{"compound": "C6F8O4", "space_group": "P-1", "system": "-1.5% uniaxial strain along [100]", "method": "HSE06+D3", "volume [Å³/atom]": 12.3}
{"compound": "ZrVS3Se", "space_group": "Pm, monoclinic", "system": "ε_[010] = -1.5%, uniaxial", "method": "rVV10", "volume [Å³/atom]": 21.0}
{"compound": "AgAl2Se4", "space_group": "P-42m", "method": "MACE-MPA-0 (machine-learned potential)", "volume [Å³/atom]": 26.3}
{"compound": "Y3Sc3RhPbSi", "space_group": "P-6, hexagonal", "system": "under biaxial strain of -3.6% in the (0001) plane", "method": "DFT-PBEsol", "volume [Å³/atom]": 22.4}
{"compound": "Hf2Ga2C", "space_group": "R-3m", "method": "rMS-RPBEl", "volume [Å³/atom]": 17.4}
{"compound": "C5H3Cl2HgI2Bi", "space_group": "C2/c", "method": "DFT (LDA)", "volume [Å³/atom]": 20.1}
{"compound": "RhPdBi", "space_group": "P4/nmm, tetragonal", "method": "SevenNet-l3i5 (machine-learned potential)", "volume [Å³/atom]": 19.3}
{"compound": "Nb4CoPtAl6", "space_group": "P-3m1, trigonal", "system": "under biaxial strain of -0.8% in the (0001) plane", "method": "DFT (r2SCAN)", "volume [Å³/atom]": 15.0}
{"compound": "BaBi2", "space_group": "Cmcm", "method": "BEEF-vdW", "volume [Å³/atom]": 38.8}
{"compound": "FeBiO4", "space_group": "I41/a, tetragonal", "system": "6 GPa", "method": "MACE-MPA-0 (machine-learned potential)", "remark": "doubtful: this method may have relaxed the cell to another structure than the given one", "volume [Å³/atom]": 11.3}
{"compound": "C6H16I2N2Pd", "space_group": "C2/c, monoclinic", "expt.": "volume 10.84 Å³/atom (100 K, diffraction)", "method": "rVV10", "volume [Å³/atom]": 10.7}
{"compound": "Mo6MnFeAl4C4", "space_group": "Cm", "system": "+2.4% uniaxial strain along [010]", "method": "DFT-PBEsol", "volume [Å³/atom]": 12.6}
{"compound": "Zr4BN3", "space_group": "Pm-3m, cubic", "system": "6 GPa", "method": "OFR2", "volume [Å³/atom]": 12.2}
{"compound": "VSn2", "space_group": "Fddd", "expt.": "volume 20.24 Å³/atom (diffraction)", "method": "hybrid DFT (HSE06)", "volume [Å³/atom]": 19.8}
{"compound": "Mn2Pd3Ag4Au2", "space_group": "C2/m, monoclinic", "system": "FM", "method": "DFT-PBEsol", "volume [Å³/atom]": 15.6}
{"compound": "Hg6Cu", "space_group": "R-3m, rhombohedral", "method": "vdW-DF3-opt1", "volume [Å³/atom]": 22.1}
{"compound": "HfZrZn2Ga4", "space_group": "I4/mmm, tetragonal", "method": "DFT-PBEsol", "volume [Å³/atom]": 16.1}
{"compound": "V2CSb", "space_group": "P63/mmc, hexagonal", "method": "HISS", "volume [Å³/atom]": 13.3}
{"compound": "Ga4Al2PSb5", "space_group": "R3, rhombohedral", "system": "under biaxial strain of -4.5% in the (10-10) plane", "method": "DFT (r2SCAN)", "volume [Å³/atom]": 25.9}
{"compound": "Y2CoNi3Si4", "space_group": "P-4m2, tetragonal", "system": "under biaxial strain of +1.5% in the (100) plane", "method": "PET-OMat-S (machine-learned potential)", "volume [Å³/atom]": 15.0}
{"compound": "Ca2Rh2Zn", "space_group": "Immm", "method": "hybrid DFT (HSE06)", "volume [Å³/atom]": 20.2}
{"compound": "Al4Ru5", "space_group": "I4/mmm, tetragonal", "method": "PET-OMat-S (machine-learned potential)", "volume [Å³/atom]": 14.6}
{"compound": "W2Ag", "space_group": "Fmmm", "method": "PET-OMAD-S (machine-learned potential)", "volume [Å³/atom]": 16.0}
{"compound": "ZnPbO3", "space_group": "R32, rhombohedral", "system": "R32 chemical order, 71% hetero-pairs", "method": "hybrid DFT (HSE06)", "volume [Å³/atom]": 12.3}
{"compound": "HfV3O6", "space_group": "R-3, rhombohedral", "system": "under biaxial strain of -0.8% in the (0001) plane", "method": "DFT (r2SCAN)", "volume [Å³/atom]": 11.7}
{"compound": "Co5Ni6Al", "space_group": "Immm, orthorhombic", "method": "MACE-MPA-0 (machine-learned potential)", "volume [Å³/atom]": 11.1}
{"compound": "Au3BiSe4", "space_group": "I-42m, tetragonal", "method": "DFT (r2SCAN)", "volume [Å³/atom]": 27.7}
{"compound": "Ru6PtPd", "space_group": "Fm-3m, cubic", "method": "PET-OMat-S (machine-learned potential)", "volume [Å³/atom]": 14.1}
{"compound": "Y2TaCo2", "space_group": "Immm, orthorhombic", "system": "under biaxial strain of +3% in the (001) plane", "method": "DFT-PBEsol", "volume [Å³/atom]": 19.2}
{"compound": "Cu", "space_group": "Im-3m, cubic", "expt.": "Cu (Fm-3m): volume 11.81 Å³/atom (diffraction)", "method": "hybrid DFT (HSE06)", "volume [Å³/atom]": 12.0}
{"compound": "Na6Si2O7", "space_group": "P2/c, monoclinic", "system": "under biaxial strain of +1% in the (001) plane", "method": "DFT (r2SCAN)", "volume [Å³/atom]": 12.9}
{"compound": "Lu2CCl2", "space_group": "R-3m, rhombohedral", "method": "PET-MAD-S 1.6+D3(BJ) (machine-learned potential)", "volume [Å³/atom]": 20.0}